| Crystal | Symmetry | Case | Theory | Remark | Result | lab value |
|---|---|---|---|---|---|---|
| Pb4TeSe3 | Pm-3m, No. 221 | - | LDA | - | bulk modulus 57 GPa | - |
| α-PbO2-type TiO2 | - | point defect He_i⁰, supercell of 24 atoms, under oxygen-rich conditions | MACE-MPA-0 (machine-learned potential) | - | energy of formation 0.91 eV | - |
| Ti2ZrHfN2 | Cmmm, No. 65 | point defect Ti_i⁰, 24-atom simulation cell | r²SCAN | - | maximum change in position of a host atom 0.545 Å | - |
| Ta2ZrPtSe8 | C2 | - | PBE+D3(BJ) | - | heat of formation -0.73 eV per atom | - |
| MgZnSe2 | P63mc | (10-10) surface, 10.8 Å film | GGA-PBE | - | E_surf 0.46 J/m^2 | - |
| scheelite HfGeO4 | - | - | GGA-PBE | - | atomic volume 10.6 Å³/atom | volume 10.34 Å³/atom (diffraction) |
| ZrHfSe4(11-20) surface | R-3m, No. 166 | 7.4 Å thick film | MACE-MPA-0 (machine-learned potential) | - | E_surf 0.38 J/m^2 | - |
| TiHfSi2(100) surface | Pmn21, No. 31 | 5.6 Å thick film | GGA-PBE | - | avg. NN distance rNN 2.495 Å; extent of the slab's atomic coordinates along the surface normal 3.963 Å; minimum interatomic distance 2.396 Å | - |
| InKS2(11-20) surface | R-3m, No. 166 | 5.9 Å thick film | GGA-PBEsol | doubtful: it includes the strain energy of another functional's geometry | E_surf 0.45 J/m^2 | - |
| hexagonal close-packed Pb(0001) surface | - | 14.9 Å thick film | GGA-PBE | - | E_surf 0.33 J/m^2 | Pb (Fm-3m): mean surface energy 0.62 J/m² (high temperature, near melting point) |
| galena (PbS) | Fm-3m | (110) surface, 18.8 Å film | r²SCAN | doubtful: it includes the strain energy of another functional's geometry | E_surf 0.47 J/m^2 | - |
| MoWS2Te2 | P-6m2, No. 187 | point defect H_i⁰, 24-atom simulation cell | rVV10 | doubtful | net spin magnetisation per cell 0.262 μB; largest atomic spin magnetic moment 0.048 μB | - |
| GeSb2Se4 | R3m, No. 160 | sheet, 1 layer thick | r²SCAN | doubtful | ionization potential 5.81 eV | - |
| LuF3 | P-3m1, No. 164 | - | GGA-PBE | doubtful | c lattice constant 4.252 Å | - |
| 1T-VS2 | P-3m1, No. 164 | sheet, 1 layer thick | rev-vdW-DF2 | - | cleavage energy Ecl 0.46 J/m^2 | - |
| Hf2ZrCN2 | P-3m1 | (10-10) surface, 8.4 Å film | optB88-vdW | doubtful: it includes the strain energy of another functional's geometry | E_surf 3.06 J/m^2 | - |
| V2MoO8 | P2 | - | GGA-PBEsol | doubtful: it relaxed to a cell whose proportions differ from the given one's by over 8% | electron effective mass 0.91 m_e | - |
| L12 Ni3Cu | - | - | LAK | - | net magnetic moment μ 0.47 μB per atom | - |
| zinc-blende BP | - | point defect O_P, sublattice concentration 1/27 | GGA-PBEsol | - | calculated electronic gap between occupied and empty levels 0.000 eV | - |
| FeGeSi(010) surface | Ima2, No. 46 | 5.7 Å thick film | SevenNet-0 (machine-learned potential) | - | E_surf 1.09 J/m^2 | - |
| WMoS2Se2 | P-6m2 | - | PBE+D3(BJ) | - | lattice parameter a 3.211 Å; c lattice constant 12.45 Å | - |
| Rb2Zr3OF12 | R-3m | Cs substituting for Rb (site 3 of 3), 1 in 4 | PBE0@PBE | - | calculated largest spacing between adjacent energy levels near the Fermi level 8.757 eV; calculated electronic gap between occupied and empty levels 8.757 eV | - |
| α-SnSe | Pnma, No. 62 | sheet, 3 monolayers | LDA | - | ionization potential 4.54 eV | SnSe (orthorhombic (GeS-type, Pnma)): ionisation energy 4.92 eV ((100) face, XPS secondary cut-off) |
| Pt2Pd2Te7S | Cm | close pair | r²SCAN | - | electronic density of states near the Fermi level (within about 0.4 eV) 0.400 states/eV per atom | - |
| FeCrB4 | P-6m2, No. 187 | point defect Cr_Fe⁰, 24-atom simulation cell | LDA | doubtful: the k-mesh, or the interpolation on it, may be too coarse | spin polarization P close to the Fermi level 0.98 %; net spin magnetisation per cell 0.511 μB; largest atomic spin magnetic moment 0.136 μB | - |
| defect chalcopyrite Ga2ZnS4 | - | point defect V_Ga⁰ (site 2 of 2), 35-atom supercell, referenced to the pure elements | r²SCAN+rVV10 | doubtful: it includes the strain energy of another functional's geometry | energy of formation 5.84 eV | - |
| In2Cu2AuNi | P3m1, No. 156 | - | GGA-PBEsol | - | electronic density of states near the Fermi level (within about 0.2 eV) 0.292 states/eV per atom; shear modulus (VRH average) 40.48 GPa; E_VRH 110.6 GPa; elastic tensor component C11 216.3 GPa; elastic tensor component C12 123.8 GPa; elastic tensor component C13 80.10 GPa | - |
| Ti3HfN4 | C2/m, No. 12 | - | r²SCAN | - | electronic density of states near the Fermi level (within about 0.4 eV) 0.396 states/eV per atom | - |
| collapsed tetragonal Fe2CaAs2 | - | point defect Co_Fe, sublattice concentration 1/10 | GGA-PBEsol | - | electronic density of states near the Fermi level (within about 0.4 eV) 0.619 states/eV per atom | - |
| SiO2(010) surface | Pna21, No. 33 | 17.8 Å thick film | r²SCAN | - | E_surf 2.16 J/m^2 | SiO2 (phase not stated): mean surface energy 0.287 J/m² |
| AlAg(10-11) surface | R-3m, No. 166 | 10.2 Å thick film | r²SCAN | - | vacuum work function 4.00 eV | - |
| tetragonal TiBaO3 | P4mm, No. 99 | point defect V_O⁰ (next to 1 Ti), 30-atom simulation cell | GGA-PBE | doubtful: the moment doesn't fit the electron count, so bands are partly filled on this k-mesh | net spin magnetisation per cell 1.55 μB; largest atomic spin magnetic moment 0.279 μB | - |